Crystal & Space group & System & Theory & Remark & Result & experiment \\
\hline
Sb$_{4}$S$_{2}$SeTe$_{3}$ & P1 & Se-site Cl, 1 of 4 replaced & r²SCAN+D3(BJ) & - & calculated largest energy gap near the Fermi level 0.664 eV; calculated E$_{LUMO}$ − E$_{HOMO}$ 0.000 eV & - \\
Li$_{2}$O & P4$_{2}$/mnm & (001)-oriented surface, film 18.4 angstroms in thickness & DFT-PBEsol & - & ionization potential 4.90 eV & - \\
CoRhNb$_{2}$ & P4/mmm & - & r²SCAN+rVV10 & - & calculated bandgap energy 0.00 eV & - \\
Pd$_{7}$Mn & Fm$\bar{3}$m & Pd-site Ag (next to 12 Pd), 1 of 28 replaced & DFT-PBEsol & not the ground state & unit-cell edge length a 7.752 angstrom; doped-site bond distance d$_{avg}$, averaged over the 12 nearest neighbours 2.757 angstrom; lattice volume change on a per-atom basis 0.402 % & - \\
Nb$_{3}$LiO$_{8}$ & Cmcm & Li-site Pb, 1 of 4 replaced & DFT-HSE06 & - & energy of substitution 3.02 eV & - \\
Ga$_{2}$PtMgSr & Imm2 & - & DFT-r2SCAN & - & volume 21.4 Å³/atom & - \\
GaTi$_{3}$ & Pm$\bar{3}$m & - & PET-MAD-S 1.6 (machine-learned potential) & - & formation energy -0.37 eV atom⁻¹ & - \\
SnZrS$_{2}$Se$_{2}$ & Cm & neutral S-on-Sn antisite, 24-atom supercell, referenced to the pure elements & PET-OMAD-S (machine-learned potential) & - & ΔE$_{f}$ 2.11 eV & - \\
rosiaite-type PbSb$_{2}$O$_{6}$ & - & - & DD-r²SCANH & - & calculated bandgap energy 4.14 eV & optical gap 3.54 eV (taking the edge as indirect, at an unstated temperature, by diffuse reflectance, on a powder) \\
Pd$_{3}$AsSe & C2/m & (001)-oriented surface, film 6.4 angstroms in thickness & DFT-PBEsol & - & vacuum work function 4.82 eV & - \\
Cs2PbBr4 & C2/m & (100) surface, 18.7 Å film & r²SCAN+D3(BJ) & - & ionization potential 5.56 eV & - \\
Cd$_{3}$LiKO$_{4}$ & Cm & Cd-site Hg (site 2 of 3), 6.67% Hg substitution & DFT-HSE06 & - & unit-cell edge length a 11.86 angstrom; lattice parameter b 3.617 angstrom; lattice constant c 8.616 angstrom; doped-site bond distance d$_{avg}$, averaged over the 4 nearest neighbours 2.270 angstrom; lattice volume change on a per-atom basis 0.372 % & - \\